At the GGA-PBEsol level, CaPb2Te3 (calcium lead telluride) (C2/m, #12) shows an electron effective mass of 0.16 m_e.
At the r2SCAN+D3(BJ) level, BiSe2 (bismuth selenide) (C2/m, #12) (ε = -3.6% along [010], all other strain components zero) shows an electron effective mass of 0.23 m_e.
According to r2SCAN+D3(BJ), C12H12S4 (P2_1/c, #14) (pressure: 2 GPa) (remark: doubtful) has an electron effective mass of 9.22 m_e.
According to LMBJ, ilmenite-type CaSnO3 has an electron effective mass of 0.55 m_e.
According to r²SCAN, ordered LiSn0.5Ge0.5S2 (Cm, #8) has an electron effective mass of 0.50 m_e.
According to r2SCAN+D3(BJ)-ATM, CsRbNaAs (P63mc) has an electron effective mass of 0.17 m_e.
At the WC level, zincblende MgSe shows an electron effective mass of 0.18 m_e.
At the optPBE-vdW level, As4Se5 (P2_1/m, #11) shows an electron effective mass of 0.49 m_e.
As measured, SrTiO3 (Pm-3m) has an electron mass of 1.8 mₑ (roughly, a density-of-states mass, at light doping, below 9 K, from the electronic specific heat, on Nb-doped single crystals). According to OFR2, cubic perovskite SrTiO3 ([001]–[110] shear strain: +1.5%) has an electron effective mass of 0.59 m_e.
According to LDA, C4H12Si (Pnma, #62) (pressure: 6 GPa) has an electron effective mass of 0.62 m_e.
According to GGA-PBEsol, Mg2HfGeO6 (R3, #146) (under uniaxial strain of +3.6% in the [0001] direction) has an electron effective mass of 0.43 m_e.
At the GGA-PBEsol level, TiSn3S7Se (R3m, #160) (under uniaxial strain of +2% in the [0001] direction) shows an electron effective mass of 0.62 m_e.
According to r2SCAN+rVV10, lithium niobate-type MgTiO3 (ε = +2.25% along [1-100], all other strain components zero) (remark: doubtful) has an electron effective mass of 1.97 m_e.
According to r²SCAN, Al2SnTe (aluminum tin telluride) (I-42d, #122) (cell parameters taken from Al2SnSe) (remark: doubtful: two programs disagree under PBEsol) has an electron effective mass of 0.36 m_e.
According to PBEsol+U, LiAlS2 (R-3m) has an electron effective mass of 0.51 m_e.
At the GGA-PBEsol level, K4AuH3 (Fmmm) (remark: doubtful) shows an electron effective mass of 0.46 m_e.